Simulation summary

NbRuCoAl (P4mm, No. 99), biaxial ε∥ = -0.8%, (001) plane by DFT-PBEsol (remark: without LO-TO splitting) → highest zone-center phonon frequency 378 cm⁻¹
Au2ZnSnS4 (I-42m, No. 121) by DFT-r2SCAN → volume 22.6 Å³ per atom
La2CoNi (R3m), at 4 GPa by DFT-PBE → volume 23.3 Å³ per atom
PbCd3Se4 (Cm), +2.4% biaxial strain in the (100) plane by PW91 → calculated smallest direct gap 1.582 eV
Sc2InAlGaN5 (Cm, No. 8), biaxial ε∥ = -1.5%, (001) plane by DFT-PBE → longest distance from Ga to its first shell of neighbours 2.103 Å, strain normal to the (001) plane 1.504 %
6H-SiC, P63mc (form 2) before relaxation by GFN1-xTB (tight binding) → energy relative to the P3m1 structure -2.83 meV/atom
ZnPbS2 (P4mm) by LDA (VWN) → mean Fermi velocity 4.719 10⁵ m/s
CdZnIn4O8 (F-43m, No. 216) by DFT (LDA) → calculated band gap 0.87 eV
MnFe2PtNi8 (Pmm2, No. 25) by DFT-PBEsol → volume 11.1 Å³ per atom
MnFePd3Ni3 (P-4m2, No. 115), biaxial ε∥ = -1%, (001) plane by DFT-PBEsol → density of states within about 0.2 eV of the Fermi level 0.684 states/eV per atom, spin polarisation near the Fermi level -39.09 %, largest spin moment on one atom 3.647 μB, energy relative to the unstrained cell 2.094 meV/atom, mean in-plane stress, positive in tension -2.598 GPa
HfZrS2TeSe (Pm), -1.2% biaxial strain in the (001) plane by PBE+D3(BJ) → lattice constant a 6.331 Å, lattice constant b 3.669 Å, lattice constant c 12.50 Å, density 6.184 g/cm³, mean distance to the nearest neighbour 2.606 Å, shortest distance from S to its first shell of neighbours 2.503 Å
CsInSe3 (P21/c, No. 14) by r²SCAN+D3(BJ) → hole mass (harmonic mean over directions) 1.276 m_e
WSe3 (P4/ncc, No. 130), biaxial ε∥ = -1%, (001) plane by r²SCAN+D3(BJ) → strain normal to the (001) plane 1.135 %
wurtzite GaP by DFT-PBE (remark: without LO-TO splitting) → highest zone-center phonon frequency 354 cm⁻¹ [experiment: GaP (F-43m): highest zone-centre phonon = 364.2 cm⁻¹ (far-infrared ellipsometry)]
Mn6RuPdN2 (P4/mmm, No. 123), biaxial ε∥ = -0.75%, (001) plane by DFT-PBEsol (remark: doubtful) → density of states within about 0.2 eV of the Fermi level 0.772 states/eV per atom, spin polarisation near the Fermi level 14.56 %, largest spin moment on one atom 3.279 μB
2H-ZnSe, biaxial ε∥ = +0.75%, (0001) plane by DFT-PBE → volume 24.5 Å³ per atom [experiment: unstrained ZnSe (P63mc): volume = 22.39 Å³/atom (diffraction)]